Calculated properties

HoTc2 (space group P63/mmc); DFT-r2SCAN; 5d orbital population per Ho atom (occupied states) 2.2; occupied Ho 5d band center relative to the Fermi level -2.12 eV; 4d orbital population per Tc atom (occupied states) 6.1; occupied Tc 4d band center relative to the Fermi level -2.42 eV
germanium dioxide (space group P1, triclinic); DFT-HSE06; theoretical E_gap 5.3 eV; vs experiment: GeO2 (rutile, P42/mnm): band gap = 4.68 eV (10 K, optical absorption)
In4As3Se (space group I-42m); r2SCAN+rVV10; R at λ = 450 nm 35 %; R at λ = 550 nm 29 %; R at λ = 633 nm 22 %; R at λ = 650 nm 21 %
CaGa2Se2S2 (space group Cccm, orthorhombic); DFT-r2SCAN; ratio of bulk to shear moduli (K/G) 2.34; compressional wave velocity 3.92 km s⁻¹; transverse elastic wave velocity vt 2.04 km s⁻¹; average sound velocity 2.29 km s⁻¹; Debye temperature 236 K; minimum lattice thermal conductivity κ_min 0.54 W m-1 K-1
Sr2ZnReO6 (space group P21/c); DFT-HSE06; magnitude of the largest Re magnetic moment within atomic spheres 0.43 μB
Ce5Sn3 (space group I4/mcm, tetragonal); DFT-r2SCAN; absolute value of the spin moment μS at the Ce site (SOC included) 1.34 μB; total spin moment (SOC included) 8.78 μB per formula unit
Zr3S (space group Cmcm, orthorhombic); DFT-r2SCAN; bare intraband plasma frequency ħω_p 2.62 eV; minimum unscreened ħω_p over polarizations 2.41 eV; lowest bulk plasmon energy 7.79 eV; solar absorptivity of the opaque material 42 %; visible light transmission (VLT) through a 10 nm film 21 %; spectral width of the hyperbolic regime 0.00 eV
BaNiNpSe3 (space group Cmcm, orthorhombic); r2SCAN+rVV10; 5p orbital population per Ba atom (occupied states) 6.0; occupied Ba 5p band center relative to the Fermi level -13.74 eV; 3d orbital population per Ni atom (occupied states) 8.9; occupied Ni 3d band center relative to the Fermi level -1.52 eV; 6d orbital population per Np atom (occupied states) 2.3; 5f orbital population per Np atom (occupied states) 4.2